- ordered MgScMo₀.₅W₀.₅O₄ (C2/m), -0.75% uniaxial strain along [010]: HSE (remark: not the ground state) min. optical phonon freq. at Γ (imag. as negative) -211.8 cm^-1
- ordered Ba₀.₅Sr₀.₅Ir₂Ge₂ (Cmmm), on the lattice of SrCaIr4Ge4: r²SCAN+SOC density of states N(E) averaged over approximately EF ± 0.2 eV 0.260 states/eV per atom
- gallium aluminum nitride (GaAl₂N₃) (P6₃mc), -0.5% biaxial strain in the (0001) plane: PET-OMat-S (machine-learned potential) V/N 10.9 Å³ per atom
- lead calcium fluoride (PbCaF₄) (I4₁/amd): r²SCAN E_form -3.38 eV/atom
- Hg5S4Te (I-4m2): PET-OMAD-S (machine-learned potential) E_form -0.16 eV/atom
- rock-salt SnTe (Fm-3m), -0.75% uniaxial strain along [001]: GGA-PBEsol V/N 30.8 Å³ per atom; vs experiment: unstrained SnTe (Fm-3m): volume = 31.55 Å³/atom (diffraction)
- FePd2Cu (P4/mmm): GGA-PBEsol incompressibility 187 GPa
- W-Ir-Pt compound W₂IrPt (Cmmm): r²SCAN E_form -0.23 eV/atom
- gold indium selenide (AuInSe₂) (R3̄m): PET-OMat-S (machine-learned potential) V/N 29.1 Å³ per atom
- Ti2MoAl (P4/mmm): r²SCAN unit cell dimension a 3.252 Å, cell parameter along the c axis 6.078 Å, volumetric mass density 5.649 g/cc, average nearest-neighbor distance ⟨dNN⟩ 2.732 Å
- AsSeCl (P3m1), +1.5% biaxial strain in the (0001) plane: rVV10 strain energy Es 3.125 meV atom⁻¹, mean in-plane stress (negative in compression) 1.327 GPa
- B₅N₄As (I4̄): GLLB-SC directionally averaged hole effective mass (harmonic mean) 0.626 m₀
- Nb-Pd-Cu compound NbPd₂Cu (P4/mmm): DFT-LDA density of states N(E) averaged over approximately EF ± 0.2 eV 1.882 states/eV per atom, avg. Fermi velocity vF 1.957 10⁵ m/s
- gold tantalum selenide (Au₃TaSe₄) (P4̄3m): TPSSh calculated Eg 1.15 eV
- HgSc₂Se₂Te₂ (C2): HSE V/N 33.9 Å³ per atom
- In3AlAs3P (R3m): DFT-LDA V/N 25.6 Å³ per atom